Simulation summary

LDA run on Ba1 Ga2 Li2 N2 O2 (#84) finished: volume = 11.8 Å³/atom
r2SCAN run on B1 Be2 Li1 O4 (#31) finished: volume = 7.0 Å³/atom
r²SCAN+rVV10 run on Cd1 Mg2 S2 Se1 (#36) finished: volume = 24.4 Å³/atom
r²SCAN+rVV10 run on MgGaF3 (R3m) finished: volume = 12.7 Å³/atom
r2SCAN run on cobalt ruthenium boride (Co₃RuB₅) (#8) finished: volume = 8.6 Å³/atom
r²SCAN+rVV10 run on lanthanum bismuth selenide (La₄BiSe₃) (#221) finished: volume = 30.4 Å³/atom
r2SCAN run on NiS (Fm-3m) finished: volume = 16.7 Å³/atom [measured: NiS (R3m): volume 13.96 Å³/atom (diffraction)]
r²SCAN+rVV10 run on bismuth zirconium telluride (Bi₆ZrTe₅) (#164) finished: volume = 34.4 Å³/atom
vdW-DF-cx run on LuSe2 (Immm) finished: volume = 22.6 Å³/atom
r2SCAN run on L12 Pd3Sn (Pm-3m) finished: volume = 16.0 Å³/atom [measured: volume 15.71 Å³/atom (diffraction)]
r²SCAN+rVV10 run on K1 Na1 O6 Os1 Ru1 (#148) finished: volume = 12.9 Å³/atom
r²SCAN+rVV10 run on rhenium aluminum boride (Re₂AlB₂) (#65) finished: volume = 10.5 Å³/atom
r²SCAN+U run on bismuth chromium rhodium oxide (Bi₄Cr₃RhO₁₂) (#146) finished: volume = 12.1 Å³/atom
r2SCAN run on barium aluminum oxide (Ba₃Al₄O₉) (#163) finished: volume = 17.3 Å³/atom
r2SCAN run on B2 Cs1 Hf1 O9 Rb1 W1 (#4) finished: volume = 18.2 Å³/atom
r2SCAN run on TaRe2Mn (Fm-3m) finished: volume = 15.1 Å³/atom
r²SCAN+rVV10 run on MgH2 (P-3m1) finished: volume = 11.4 Å³/atom [measured: MgH2 (P42/mnm): volume 10.27 Å³/atom (diffraction)]
HSE06 run on Al2 Ga1 Ge1 N1 O5 (#8) finished: volume = 9.8 Å³/atom
r2SCAN run on Si4ON4 (Pmc21) finished: volume = 12.3 Å³/atom
optB86b-vdW run on ReB2-type RuB2 (P63/mmc) finished: volume = 8.9 Å³/atom [measured: RuB2 (Pmmn): volume 8.97 Å³/atom (diffraction)]
r2SCAN run on cesium aluminum selenide (CsAlSe₂) (#15) finished: volume = 34.8 Å³/atom
HSE06 run on Pt1 S1 Si1 (#61) finished: volume = 16.3 Å³/atom
PBEsol run on delafossite CuRhO2 (R-3m) finished: volume = 11.5 Å³/atom [measured: volume 11.71 Å³/atom (diffraction)]
r²SCAN+U run on barium copper scandium oxide (Ba₄Cu₂Sc₂O₉) (#69) finished: volume = 16.1 Å³/atom
r2SCAN run on L12 ScAl3 (Pm-3m) finished: volume = 17.1 Å³/atom
r²SCANh run on KHI2 (C2/m) finished: volume = 41.0 Å³/atom
PBEsol run on Sc3Ge2Se3 (I4/mmm) finished: volume = 19.9 Å³/atom
r2SCAN run on Er2 F9 I1 Na1 O3 Rb3 (#160) finished: volume = 17.7 Å³/atom
r²SCAN+rVV10 run on W2SiS6 (Aem2) finished: volume = 22.8 Å³/atom
r²SCAN+rVV10 run on KNaSb2Se2S2 (P1) finished: volume = 28.7 Å³/atom
r2SCAN run on potassium lithium vanadium oxide (K₂LiVO₄) (#36) finished: volume = 15.5 Å³/atom [measured: K2LiVO4 (C2/m): volume 15.24 Å³/atom (diffraction)]
r2SCAN run on Co-Ni-Ga compound CoNiGa₈ (#123) finished: volume = 16.8 Å³/atom